First-principles data

| Formula | Symmetry | Method | Volume [Å³/atom] | measured |
|---|---|---|---|---|
| SnCu2Cl6 | R-3, No. 148 | HSE06 | 27 | - |
| ZrKS2 | P-3m1, No. 164 | r²SCAN | 23 | - |
| AlGaZnTe4 | I-4, No. 82 | r²SCAN | 31 | - |
| Sn2LiP2 | P-3m1, No. 164 | r²SCAN | 23 | - |
| Sn2CsBrCl4 | I4/mcm, No. 140 | r2SCAN+rVV10 | 32 | - |
| Sn2In4AuAg2 | P-3m1, No. 164 | r²SCAN | 24 | - |
| dicesium telluride | Pnma, No. 62 | r2SCAN+rVV10 | 49 | - |
| elpasolite caesium silver bismuth chloride | - | r2SCANh | 32 | volume 31.43 Å³/atom (293 K, diffraction) |
| Rh2ErCa2 | Immm, No. 71 | r²SCAN | 24 | - |
| BSF | P3m1, No. 156 | rev-vdW-DF2 | 14 | - |
| Ti2OF4 | Immm, No. 71 | r²SCAN | 12 | - |
| Bi4Pt3La2Sr | I-42d, No. 122 | PBE | 27 | - |
| Nb3C2N | P6_3/mcm, No. 193 | r²SCAN | 11 | - |
| Ru3LaB2 | P6/mmm, No. 191 | PBE | 14 | volume 13.63 Å³/atom (diffraction) |
| BeHF | P-1, No. 2 | r2SCAN+rVV10 | 10 | - |
| ZrMgK2S4 | P2/m, No. 10 | PBE | 23 | - |